| compound | symmetry | theory | K_0 [GPa] | observed |
|---|---|---|---|---|
| C8H22CeCl3O3 | P-1 | r²SCAN+rVV10 | 12 | - |
| Al1 Ge1 La1 | I4_1md | r²SCAN | 76 | - |
| tetragonal Mn3Ge | I4/mmm | r²SCAN | 122 | Mn3Ge (hexagonal kagome, antiferromagnetic, P63/mmc): bulk modulus = 65.9 GPa (single crystal, 300 K, resonant ultrasound spectroscopy) |
| La4 Rh3 Si1 | Pmm2 | r²SCAN | 72 | - |